DFT results

Formula & Space group & Case & Functional & Remark & Result & lab value \\
\hline
orthorhombic MoAsP & Pmn2₁ & - & PBEsol+DMFT & - & maximum long-time d-shell magnetic moment in the paramagnetic phase 0.000 μB; maximum instantaneous local moment of a d shell 1.734 μB & - \\
rhombohedral ordered Sr₂PBr₀.₅I₀.₅ & R3̄m & - & r²SCAN & - & hole effective mass (harmonic mean over directions) 0.848 m₀ & - \\
Ta6O & C2/m & at 15 GPa & GGA-PBEsol & without LO-TO splitting & highest-frequency Γ mode without LO–TO splitting 710 1/cm & - \\
tetragonal Na₂SrBiF & P4/mmm & - & GGA-PBEsol & doubtful: the gap is so narrow that the bands may be inverted & electron effective mass 0.06 m₀ & - \\
tetragonal CaZrPt₂Al & I4̄m2 & - & GGA-PBEsol & without LO-TO splitting & highest-frequency Γ mode without LO–TO splitting 312 1/cm & - \\
trigonal ordered SbSeBr₀.₂₅Cl₀.₇₅ & P3m1 & uniaxial strain ε = -2.4% along [11̄00] & r2SCAN+D3(BJ) & - & unit-cell parameter a 7.865 Å; lattice constant c 6.268 Å; theoretical density 4.807 g/cm3; average nearest-neighbour interatomic distance 2.760 Å; shortest Sb–neighbor distance in the first coordination shell 2.710 Å; maximum distance from Sb to its first-shell neighbors 3.033 Å & - \\
wurtzite BN & - & uniaxial strain ε = -1.5% along [112̄0] & r²SCAN & - & average transverse strain 0.138 % & - \\
rhombohedral CaBi₂HfO₆ & R3 & biaxially strained by -3.6% in the (0001) plane & GGA-PBEsol & without LO-TO splitting & highest-frequency Γ mode without LO–TO splitting 666 1/cm & - \\
Sr4Br3Cl5 & Pm & - & HSE06 & - & theoretical Eg 6.17 eV & - \\
fluorite-type PbO₂ & - & - & GGA-PBEsol & - & theoretical density 10.50 g/cm3; average nearest-neighbour interatomic distance 2.307 Å; unit-cell parameter a 5.328 Å; minimum pair distance r_min around Pb sites 2.307 Å & a = 5.349 Å (fluorite); PbO2 (plattnerite, P42/mnm): density 9.64 g/cm³ \\
rhombohedral Nb₃W₂Mo₂ & R3̄m & - & SG4 & - & theoretical Eg 0.00 eV & - \\
tetragonal ordered Cs₀.₅K₀.₅CdCl₂Br & I4/mmm & - & GGA-PBEsol & - & hole effective mass (harmonic mean over directions) 0.495 m₀; Hill shear modulus 14.30 GPa; polycrystalline Young's modulus (Hill) 37.53 GPa; maximum phonon frequency at Γ (simulation cell) 263.1 1/cm; Poisson's ratio (Voigt–Reuss–Hill average) 0.312; vL (polycrystal) 3.638 km s⁻¹ & - \\
tetragonal AgCuIn₂Se₄ & I4̄2m & - & GGA-PBEsol & - & Hill shear modulus 18.24 GPa; polycrystalline Young's modulus (Hill) 49.61 GPa; C11 73.90 GPa; C12 52.87 GPa; C13 51.34 GPa; C33 71.74 GPa & - \\
VS2 & R3m & -1.2% uniaxial strain along [1-100] & HSE06+D3(BJ) & - & maximum spin magnetic moment on a single atom 1.012 μB; strain energy Es 1.373 meV/atom; axial stress under uniaxial loading (tensile positive) -2.252 GPa & - \\
tetragonal LaIrGeN & P4/nmm & - & PET-OMat-S (machine-learned potential) & - & formation energy per atom -0.93 eV/atom & - \\
orthorhombic ordered Sn₀.₇₅Si₀.₂₅O₂ & Immm & - & r2SCAN+rVV10 & - & hole effective mass (harmonic mean over directions) 1.392 m₀ & - \\
Ba4Mg2PdAuSn4 & Imm2 & - & r²SCAN & without LO-TO splitting & highest-frequency Γ mode without LO–TO splitting 271 1/cm & - \\
trigonal ordered HgSe₀.₆₂₅Te₀.₃₇₅ & P3m1 & - & Stillinger-Weber (force field) & - & atomic volume 30.1 Å³/atom & - \\
tetragonal MoPt₃Al₂ & P4/mmm & - & LDA & - & formation energy per atom -0.74 eV/atom & - \\
Ta4Pt3 & P6/mmm & - & EAM (force field) & - & wavenumber of the lowest-lying optical phonon at the Brillouin zone centre (negative if imaginary) 49.35 1/cm & - \\
RbCO3 & R-3c & -3.6% biaxial strain in the (11-20) plane, other dimensions held & HSE06 & doubtful: the average over energy may be far from the value at the Fermi level itself, and can even change the other way & density of states within about 0.2 eV of the Fermi energy 1.066 states/eV per atom & - \\
monoclinic Zr₂Nb₂CN & P2/m & cell parameters taken from Zr₂Mo₂CN & r2SCAN+D3(BJ) & - & theoretical Eg 0.00 eV & - \\
trigonal Ta₂WSnS₈ & P3m1 & cell parameters taken from Ta₂WSnSe₈ & r2SCAN+rVV10 & - & wavenumber of the lowest-lying optical phonon at the Brillouin zone centre (negative if imaginary) -85.49 1/cm & - \\
trigonal ordered Hf₀.₇₅Ti₀.₂₅Se₁.₂₅Te₀.₇₅ & P3m1 & pressure: 4 GPa & LDA & - & density of states within about 0.4 eV of the Fermi energy 0.323 states/eV per atom & - \\
Fr2BaCl4 & I4/mmm & - & r²SCAN & - & atomic volume 45.3 Å³/atom & - \\
monoclinic In₂Si₂O₇ & C2/m & uniaxial strain ε = -2% along [001] & PET-MAD-S 1.6 (machine-learned potential) & - & wavenumber of the lowest-lying optical phonon at the Brillouin zone centre (negative if imaginary) 105.4 1/cm & - \\
orthorhombic LaNbO₄ & Cmc2₁ & - & r²SCAN & - & theoretical Eg 3.43 eV & LaNbO4 (monoclinic fergusonite, C2/c): band gap 4.35 eV (powder, UV-vis diffuse reflectance) \\
trigonal RbSrBiBr₆ & P312 & - & LDA & - & formation energy per atom -1.71 eV/atom & - \\
tetragonal Li₂ScGaS₄ & I4̄ & - & r²SCAN & without LO-TO splitting & highest-frequency Γ mode without LO–TO splitting 365 1/cm & - \\
rhombohedral WIr₃O₈ & R3̄ & - & PET-MAD-S 1.6 (machine-learned potential) & without LO-TO splitting & highest-frequency Γ mode without LO–TO splitting 691 1/cm & - \\
L11 AuCu & - & - & PET-OMAD-S (machine-learned potential) & without LO-TO splitting & highest-frequency Γ mode without LO–TO splitting 218 1/cm & - \\
monoclinic ordered Sn₀.₅Ge₀.₅Se₂ & C2/m & - & HSE06+D3(BJ) & - & atomic volume 23.0 Å³/atom & - \\